rhombohedral Cs2Nb3ReO12 [R3m, #160], no spin by r2SCAN → enthalpy of formation -2.58 eV/atom
Ni2SbTe2 [R3m] by r2SCAN+rVV10 → enthalpy of formation -0.05 eV/atom
tetragonal Na2C2 [I41/acd, #142] by r2SCAN → enthalpy of formation 0.11 eV/atom [measured: formation enthalpy = 17.16 kJ/mol (298 K)]
trigonal BiSI [P3m1, #156] by r2SCAN+D4 → enthalpy of formation -0.46 eV/atom [measured: BiSI (Pnma): formation enthalpy = -121.2 kJ/mol (powder, 298 K, EMF with an ionic-liquid electrolyte)]
hexagonal Li8GeO6 [P63cm, #185] by r2SCAN → enthalpy of formation -2.08 eV/atom
Y2PdAg2 [I4/mmm] by r2SCAN → enthalpy of formation -0.52 eV/atom
ScMg7 [Im-3m] by r2SCAN → enthalpy of formation 0.00 eV/atom
orthorhombic AgMoO2(AsO4) [P212121, #19] by r2SCANh → enthalpy of formation -1.43 eV/atom